Calculations on In3AlO6 (space group R3) (+1.6% biaxial strain in the (0001) plane, other dimensions held) with DFT-LDA (remark: doubtful) yield a hole effective mass (harmonic mean over directions) of 1.814 m_e.

With DFT (PBE), we obtain for LiBeP (space group P4/nmm, tetragonal) (+1.5% biaxial strain parallel to (001)) a V/N of 13.3 A^3/atom. When unstrained LiBeP (P4/nmm) is measured, the volume is 13.15 Å³/atom (diffraction).